{"compound": "trigonal Al4Se3S", "space_group": "P3m1", "method": "PBE+D3(BJ)", "C13 [GPa]": 9.77, "C33 [GPa]": 35.76, "C44 [GPa]": 9.04}
{"compound": "rutile hafnium dioxide", "space_group": "P42/mnm", "system": "-2% biaxial strain in the (001) plane", "method": "PBE", "lowest zone-center optical phonon frequency (negative if imaginary) [cm^-1]": 92.49, "⟨ε∞⟩": 4.675, "measured": "unstrained HfO2 (phase not stated): electronic permittivity 4 (from refractive index squared)"}
{"compound": "monoclinic SnAl4O8", "space_group": "C2/m", "method": "PBE+D3(BJ)", "remark": "doubtful: it includes the strain energy of another functional's geometry", "E_form [eV per atom]": -2.76}
{"compound": "hexagonal tungsten mononitride", "space_group": "P-6m2", "method": "PBE", "remark": "without LO-TO splitting", "ω_max(Γ) [cm^-1]": 459}
{"compound": "hexagonal Zn3ScC2", "space_group": "P6/mmm", "system": "on the lattice of LaZn3C2", "method": "revPBE", "calculated VBM–CBM gap [eV]": 0.00}
{"compound": "2H graphite (carbon)", "system": "-0.8% biaxial strain in the (0001) plane", "method": "GFN1-xTB (tight binding)", "volume per atom [Å³/atom]": 8.4, "measured": "unstrained C (P63/mmc): volume 8.82 Å³/atom (diffraction)"}
{"compound": "Sn5Ge3", "space_group": "P-43m", "method": "PBE", "Poisson's ratio from the Hill-averaged bulk and shear moduli": 0.250, "Vickers hardness (empirical model) [GPa]": 3.880, "longitudinal sound speed in the polycrystalline material [km s⁻¹]": 3.814, "transverse elastic wave velocity in the polycrystal [km s⁻¹]": 2.203, "elastic-constant Debye temperature TD [K]": 229.8}
{"compound": "Ge2CO6", "space_group": "C222", "method": "r2SCAN+D3(BJ)-ATM", "electron effective mass [mₑ]": 0.48}
{"compound": "monoclinic V2W2S7Se", "space_group": "Pm", "method": "PBE+D3(BJ)", "calculated VBM–CBM gap [eV]": 0.00}
{"compound": "Al3As2Sb", "space_group": "Imm2", "method": "PBEsol", "remark": "doubtful", "total (electronic + ionic) dielectric constant": 12.4}
{"compound": "monoclinic GaInAsSb", "space_group": "Pm", "system": "-4.5% biaxial strain in the (010) plane", "method": "PET-MAD-S 1.6 (machine-learned potential)", "strain energy [meV/atom]": 40.06, "half-trace of the in-plane stress tensor (compression negative) [GPa]": -5.092}
{"compound": "monoclinic InScYN3", "space_group": "C2/m", "method": "r2SCAN", "shortest center-to-vertex distance in the Sc coordination polyhedron [Å]": 2.249, "longest Sc–neighbour distance in the first coordination sphere [Å]": 2.369}
{"compound": "hexagonal Cu2OSe", "space_group": "P-6m2", "method": "r2SCAN", "remark": "doubtful: it includes the strain energy of another functional's geometry", "E_form [eV per atom]": -0.14}
{"compound": "ZrPCl", "space_group": "P-4m2", "system": "at 0.5 GPa", "method": "MACE-MPA-0 (machine-learned potential)", "volume per atom [Å³/atom]": 22.7}
{"compound": "orthorhombic NbBiBa2O6", "space_group": "Amm2", "method": "SevenNet-0+D3(BJ) (machine-learned potential)", "E_form [eV per atom]": -2.46}
{"compound": "NiAs-type PtSb", "space_group": "P63/mmc", "method": "PBE", "crystal density [g/cm³]": 12.29, "mean distance to the closest neighbouring atom [Å]": 2.789, "unit-cell parameter a [Å]": 4.221, "unit-cell edge length c [Å]": 5.549, "⟨d⟩ from the Sb site to its 6 NNs [Å]": 2.804, "measured": "a = 4.13, c = 5.472 Å (NiAs type)"}
{"compound": "AlCl3", "space_group": "C2/m", "system": "+1% uniaxial strain along [010], other dimensions held", "method": "PET-OMAD-S+D3(BJ) (machine-learned potential)", "strain energy [meV/atom]": 0.486, "uniaxial stress σ (positive in tension) [GPa]": 0.739}
{"compound": "rhombohedral Pb2RbKO3", "space_group": "R-3m", "method": "LDA", "electron effective mass [mₑ]": 0.29}
{"compound": "orthorhombic CaSrAsCl", "space_group": "Pmmm", "method": "rev-vdW-DF2", "remark": "without LO-TO splitting", "ω_max(Γ) [cm^-1]": 231}
{"compound": "orthorhombic InB3P4", "space_group": "Amm2", "method": "rVV10", "calculated VBM–CBM gap [eV]": 0.00}
{"compound": "cinnabar cadmium(II) telluride", "space_group": "P3121", "system": "on the lattice of HgTe", "method": "PBEsol", "remark": "doubtful", "bulk modulus K [GPa]": 36, "measured": "unstrained CdTe (zincblende, F-43m): bulk modulus 42.5 GPa (ultrasonic)"}
{"compound": "ZrTiSi4", "space_group": "C2/m", "method": "r2SCAN", "unit-cell parameter a [Å]": 14.26, "lattice parameter b [Å]": 3.616, "unit-cell edge length c [Å]": 7.231, "crystal density [g/cm³]": 4.479, "mean distance to the closest neighbouring atom [Å]": 2.515, "angle β between the conventional lattice vectors a and c [degrees]": 90.09}
{"compound": "In4P3Sb", "space_group": "Amm2", "method": "PBE", "longest P–neighbour distance in the first coordination sphere [Å]": 2.661}
{"compound": "orthorhombic MoWO6", "space_group": "Cmm2", "system": "+3% uniaxial strain along [001]", "method": "PET-OMAD-S (machine-learned potential)", "volume per atom [Å³/atom]": 14.1}
{"compound": "trigonal AlInCu2O4", "space_group": "P-3m1", "method": "PBE", "lowest zone-center optical phonon frequency (negative if imaginary) [cm^-1]": 51.97}
{"compound": "cubic HgCsCl3", "system": "+0.75% uniaxial strain along [110]", "method": "MACE-MPA-0 (machine-learned potential)", "strain energy [meV/atom]": 0.161, "uniaxial stress σ (positive in tension) [GPa]": 0.218}
{"compound": "monoclinic Zr6CB5", "space_group": "C2/m", "method": "SevenNet-l3i5 (machine-learned potential)", "lowest zone-center optical phonon frequency (negative if imaginary) [cm^-1]": 157.8}
{"compound": "Zr2Ti2Si3Ge", "space_group": "Pm", "method": "PW91", "electronic density of states near the Fermi level (within about 0.2 eV) [states/eV per atom]": 0.366}
{"compound": "trigonal Zn2SSe", "space_group": "P3m1", "system": "+1.5% uniaxial strain along [11-20]", "method": "PET-OMat-S (machine-learned potential)", "strain energy [meV/atom]": 1.227, "uniaxial stress σ (positive in tension) [GPa]": 1.175}
{"compound": "orthorhombic Fe4Ba2S3Se3", "space_group": "Amm2", "system": "+3% shear strain between [010] and [001]", "method": "optB88-vdW", "remark": "doubtful", "electronic density of states near the Fermi level (within about 0.4 eV) [states/eV per atom]": 0.662}
{"compound": "trigonal Ga3PAs2", "space_group": "P3m1", "method": "SevenNet-0 (machine-learned potential)", "remark": "without LO-TO splitting", "ω_max(Γ) [cm^-1]": 340}
{"compound": "tetragonal MnPtO2", "space_group": "P4/mmm", "method": "PBE", "crystal density [g/cm³]": 9.976, "mean distance to the closest neighbouring atom [Å]": 2.267, "unit-cell parameter a [Å]": 3.205, "unit-cell edge length c [Å]": 4.569, "⟨d⟩ from the Pt site to its 6 NNs [Å]": 2.273}